First-principles data

AuO2, (001) film, about 7 Å thick by PBE+D3(BJ) -> vacuum work function 6.40 eV
CuO, (101) film, about 8 Å thick, with Se for the outermost O by AM05 (remark: doubtful: the cells may be in different spin or electronic states, so their differences needn't come from the stated change) -> N(E) within ~0.2 eV of EF 0.534 states/eV per atom, spin polarization P close to the Fermi level 4.87 %, maximum site-projected spin moment 0.170 μ_B
(11-20)-oriented ZnCd3Se4 surface (No. 156), film thickness 6.3 Å by DFT (PBEsol) -> average nearest-neighbor distance ⟨dNN⟩ 2.518 angstrom, slab thickness between the outermost nuclei 4.671 angstrom, min. internuclear distance 2.372 angstrom
AlCl3, freestanding sheet by r2SCAN meta-GGA -> ionization potential 8.29 eV
Ga5As4Sb (Imm2), (010) surface, 10.2 Å film by DFT (PBE) -> theoretical minimum direct energy gap 0.605 eV
(100)-oriented WTi surface (No. 65), film thickness 7.9 Å by EAM (force field) -> surface energy 2.25 J/m²
GeSi2C2Sn (No. 156) by DFT (PBEsol) -> N(E) within ~0.4 eV of EF 0.127 states/eV per atom
Pt2YSi2 (No. 129) by DFT (PBEsol) (remark: doubtful: the average over energy may be far from the value at the Fermi level itself, and can even change the other way) -> N(E) within ~0.4 eV of EF 0.454 states/eV per atom
(010)-oriented AlMnVB2 surface (No. 38), film thickness 5.8 Å by DFT (PBEsol) (remark: doubtful) -> surface energy 3.44 J/m²
(100)-oriented rutile GeO2 surface, film thickness 11.2 Å by HSE06 hybrid DFT -> ionization potential 9.74 eV
(10-10)-oriented MgS surface (No. 186), film thickness 10.5 Å by DFT (PBE) -> electron affinity χ 3.97 eV
(010)-oriented BaS2 surface (No. 15), film thickness 9.6 Å by MACE-MPA-0+D3(BJ) (machine-learned potential) -> surface energy 0.78 J/m²
Sb2SeTe2 (No. 166) by HSEsol -> theoretical energy band gap 0.37 eV [measured: Sb2SeTe2 (alloy, R-3m): band gap = 0.38 eV (4.2 K, infrared transmission)]
(110)-oriented AgLiCl2 surface (No. 123), film thickness 5.3 Å by RPBE -> electron affinity χ 3.39 eV
berndtite (SnS2) (No. 164), freestanding sheet, 4-layer slab by LDA+SOC -> ionization potential 6.79 eV [measured: SnS2 (P-3m1): ionisation energy = 6.54 eV]
karrooite (Ti2MgO5) (No. 63) by TPSS (remark: doubtful: it includes the strain energy of another functional's geometry) -> heat of formation -3.03 eV/atom [measured: formation enthalpy = -2509 kJ/mol (298 K, NIST-JANAF thermochemical tables)]
FeCo2O4 (Imma), Mn substituting for Co (4-fold site), 12.5% Mn by DFT (PBEsol) -> N(E) within ~0.4 eV of EF 0.654 states/eV per atom, spin polarization P close to the Fermi level -74.38 %, M_tot per cell 18 μ_B, maximum site-projected spin moment 3.529 μ_B
(100)-oriented HInO2 surface (No. 31), film thickness 9.8 Å by DFT-LDA (remark: doubtful) -> min. internuclear distance 1.106 angstrom
Mo5Ti3N8 (No. 25), substitutional hydrogen on the nitrogen site (H_N) (site 4 of 4), 12.5% H doping by r²SCAN+rVV10 -> N(E) within ~0.4 eV of EF 0.373 states/eV per atom
Ca2AsCl (No. 156), neutral antisite chlorine on the arsenic sublattice (Cl_As), biaxially strained by +1.5% in the (0001) plane (ordered-cell indices), supercell of 36 atoms by PBE+D4 (remark: doubtful) -> M_tot per cell 0.000 μ_B
(11-20)-oriented Al2NP surface (No. 156), film thickness 3.5 Å by LAK -> theoretical minimum direct energy gap 3.278 eV
Bi2Te2Se (No. 160), freestanding sheet, 2-layer slab by HSE06@PBE (remark: doubtful) -> ionization potential 4.97 eV
willemite-II Si3N4 (I-43d), neutral Si vacancy, 28-atom cell by DFT (PBE) -> theoretical largest gap near EF 3.298 eV, theoretical ε(lowest unoccupied) − ε(highest occupied) 0.000 eV [measured: undoped Si3N4 (amorphous): band gap = 5.0 eV (298 K)]
WS2, freestanding sheet by DFT (PBEsol) -> lattice parameter along the a axis 3.146 angstrom, geometric thickness (center to center of the outermost atoms) 3.134 angstrom
cubic WO3, neutral vacancy on the tungsten sublattice (V_W), 32-site supercell by DFT (PBEsol) -> M_tot per cell 6 μ_B
Zr4TiC5 (C2/m), (100) surface, 19.0 Å film by DFT (PBE) -> average nearest-neighbor distance ⟨dNN⟩ 2.227 angstrom, slab thickness between the outermost nuclei 17.70 angstrom, min. internuclear distance 1.993 angstrom
MnTiBa2Sb4 (No. 119) by DFT (PBE) (remark: doubtful) -> volume 30.8 Å³ per atom
WRe3S4Se4 (No. 160) by PBE+D3(BJ) -> heat of formation -0.41 eV/atom
HfO2 (No. 137) by DFT (PBE) -> theoretical energy band gap 4.68 eV [measured: HfO2 (monoclinic, P21/c): band gap = 5.7 eV]
AlIn4P3As2 (No. 160) by PET-OMAD-S+D3(BJ) (machine-learned potential) -> wavenumber of the lowest-lying optical phonon at the Brillouin zone centre (negative if imaginary) 32.74 cm-1
Ni2Co3Si10 (No. 2), substitutional gold on the nickel site (Au_Ni), 1 of 4 replaced by r2SCAN meta-GGA -> substitution energy E_sub 2.35 eV
InGaAl2P2N2 (Pm) by DFT-LDA (remark: doubtful: it includes the strain energy of another functional's geometry) -> heat of formation -0.58 eV/atom